We ran DFT-r2SCAN on ThHf2O6 (space group P-31m, no. 162) (remark: doubtful) and found that its hole conductivity effective mass (directional harmonic mean) is 1.896 m_e.
When ordered HgS0.5Te0.5 (space group P3m1, no. 156) is calculated with AM05, the V/N is 31.0 Å³ per atom.
We ran PBEsol0 on ordered AlSe0.5S0.5 (space group P-6m2, no. 187) (+1.6% biaxial strain in (0001), no Poisson relaxation) and found that its computed lowest direct bandgap is 3.629 eV.
When Ga2AlN3 (alloy, P63mc) is measured, the band gap is 4.09 eV (film, photoluminescence peak). When Ga2AlN3 (space group P3m1, no. 156) is calculated with HSE06@PBE, the computed lowest direct bandgap is 3.652 eV.